formula	symmetry	case	functional	remark	result	experimental value
Hf6AlGaP	P-6	-	HSEsol	-	D(E) averaged from about 0.2 eV below to about 0.2 eV above EF 0.402 states/eV per atom	-
Y3Zn2Ga	P-3m1, trigonal	-	HSE06 hybrid DFT	-	average volume per atom 23.0 Å^3/atom	-
Co4Hf2Si3Ge	Amm2, orthorhombic	-	DFT-LDA	doubtful: it includes the strain energy of another functional's geometry	E_form -0.78 eV/atom	-
AgPd4Sn	F-43m	on the lattice of AgCu4Sn	rMS-RPBEl	-	calculated energy gap 0.00 eV	-
β-SnSe	Cmcm, orthorhombic	at 1 GPa	rVV10	-	average volume per atom 27.4 Å^3/atom	SnSe (Fm-3m) at ambient pressure: volume 27.27 Å³/atom (diffraction)
LaFe2Si	P63/mmc, hexagonal	-	r2SCAN meta-GGA	-	D(E) averaged from about 0.2 eV below to about 0.2 eV above EF 0.907 states/eV per atom; spin polarisation of the electronic states near the Fermi level -16.54 %; Hill-averaged shear modulus GH 32.63 GPa; VRH-averaged elastic modulus E 83.48 GPa; c11 131.4 GPa; c12 -7.12 GPa	-
CaSnC2O6	R-3, rhombohedral	+1.5% biaxial strain in the (0001) plane	HSE06 hybrid DFT	doubtful	hole effective mass (harmonic mean over directions) 2.703 m0	-
IrCuCdGa	I-4m2, tetragonal	-	PET-MAD-S 1.6 (machine-learned potential)	-	E_form -0.08 eV/atom	-
ZrSe2	R3m, rhombohedral	-	GFN1-xTB (tight binding)	doubtful: it relaxed to a cell whose proportions differ from the given one's by over 8%	average volume per atom 23.8 Å^3/atom	-
MgZrAu	P4/nmm	-	mTASK	-	calculated energy gap 0.00 eV	-
Ga2AlAs2Sb	P3m1, trigonal	-	r2SCAN meta-GGA	-	E_form -0.37 eV/atom	-
wurtzite ZnTe	P63mc, hexagonal	-3% biaxial strain in the (11-20) plane	HSEsol	-	calculated energy gap 2.03 eV	ZnTe (P63mc): band gap 2.3 eV (nanostructure, micro-photoluminescence of single nanowires at room temperature)